Crystal  Space group  Case  observed  Method  Result
tricalcium tungstate  R3̄, no. 148  -  Ca3WO6 (P21/c): band gap = 3.6 eV (powder, diffuse reflectance)  hybrid DFT (HSE06)  calculated band gap 4.91 eV
Th₂SbN₂  I4/mmm, no. 139  -  -  DFT (r2SCAN)  formation energy -1.75 eV per atom
Li₂TeCl₆  P3̄1m, no. 162  -  -  G₀W₀@r²SCAN  electrons' onset of fast impact ionisation by G0W0 5.32 eV; calculated band gap by G0W0, as the ionisation rates use it 4.22 eV; holes' onset of fast impact ionisation by G0W0 10.5 eV; lifetime of electrons 15 eV above the conduction bottom by G0W0 0.90 fs
Pb₃Na  Pm3̄m, no. 221  -  -  Eliashberg theory (on r²SCAN's linear response, with PBEsol's spin-orbit correction)  coherence length without defects in r2SCAN, with any correction for spin-orbit coupling 56 nm; product of λ and the phonons' mean square energy 50.3 meV²; logarithmic mean energy of the phonons that couple in r2SCAN, with any correction for spin-orbit coupling 5.2 meV
Ga₂SbP  I4̄2d, no. 122  -  -  Boltzmann equation in r²SCAN  share of the lattice thermal conductivity that is tunnelling between modes at 300 K by the Boltzmann equation in r2SCAN 0.50 %; ratio of the best direction's lattice thermal conductivity to the worst's at 300 K by the Boltzmann equation in r2SCAN 1.12; lattice thermal conductivity in its worst direction at 300 K by the Boltzmann equation in r2SCAN 25.44 W/(m K); mean width of the phonons, as a share of their frequency, at 300 K by the Boltzmann equation in r2SCAN 0.50 %; mean lattice thermal conductivity in r2SCAN at 300 K 27.5 W/(m K)
CrNi9Al2  P4/mmm  -  -  DFT (r2SCAN)  shear modulus 103 GPa; Young's modulus 263 GPa
NbZrSrBaO₆  F4̄3m, no. 216  -  -  DFT (r2SCAN)  shear modulus 92 GPa; Young's modulus 234 GPa
Zn₃MgO₄  Cm, no. 8  -  -  DFT (r2SCAN)  formation energy -1.95 eV per atom
SnH₆S₂Cl₆  P2₁3, no. 198  -  -  HSE06 with spin-orbit coupling  excess of the least direct gap over the band gap with spin-orbit coupling in HSE06 0.00 eV
PbCaLi  P6̄m2, no. 187  wavelength: 633, thickness: 10  -  r²SCAN, from the optical spectrum  plasma energy of the free electrons 2.62 eV
La2SnO  P4/nmm  -  -  Boltzmann equation in r²SCAN  share of the lattice thermal conductivity that is tunnelling between modes at 300 K by the Boltzmann equation in r2SCAN 2.00 %; mean width of the phonons, as a share of their frequency, at 300 K by the Boltzmann equation in r2SCAN 1.30 %
CaZrAs₂O₈  I4̄m2, no. 119  -  -  DD-r²SCANH with spin-orbit coupling  excess of the least direct gap over the band gap by DD-r2SCANH 0.00 eV
titanium silicon carbide MAX phase  -  -  -  DFT (r2SCAN)  width of the hyperbolic range of photon energy 0.00 eV; chroma C* 2; lightness L* 76.7; redness a* 0.00; yellowness b* 2; least plasma energy over polarisations 4.02 eV
NiAsS  P213  -  -  DFT (r2SCAN)  formation energy -0.38 eV per atom
Ti2VO4  Fdd2  -  -  r²SCAN+U with the gap of HSE06, with independent particles  film's extinction coefficient k at 248 nm 0.52; film's refractive index n at 248 nm 2.18
cubic perovskite barium zirconate  -  -  -  Meep, on r²SCAN with the gap of HSE06  efficiency of a flat lens's zone at 365 nm 66.3 %
GaZn₂AgTe₄  I4̄2m, no. 121  -  -  strained cells' levels (r²SCAN, without spin-orbit coupling)  holes' deformation potential 2.5 eV
InCuSiS₄  I4̄, no. 82  -  -  DFT (r2SCAN)  volume 21.8 Å³ per atom
strontium germanate  P2₁/c, no. 14  -  -  DFT (r2SCAN)  net magnetic moment 0.00 μB per atom
magnesium orthogermanate  C2/m, no. 12  -  -  DFT (r2SCAN)  electronic permittivity by r2SCAN 3.14
ZnBa₂TeO₆  R3̄m, no. 166  -  -  HSEsol  formation energy -2.14 eV per atom
BeHg₃Te₄(001) surface  I4̄2m, no. 121  -  -  r²SCAN+rVV10  ionization potential 5.09 eV
ilmenite-type magnesium metagermanate  R3̄, no. 148  -  -  MPB, on r²SCAN with the gap of HSE06  shortest wavelength at which a waveguide's dispersion is anomalous 531 nm
CaSrF₄  Cmc2₁, no. 36  -  -  hybrid DFT (HSE06)  strength of the strongest infrared line in HSE06 238 km/mol per formula unit; strength per volume of all the infrared lines in HSE06 14.56 km/mol per Å³; share of the strongest infrared line in the strength of all, in HSE06 17 %; highest vibration at Γ, without the longitudinal shift, in HSE06 426 cm⁻¹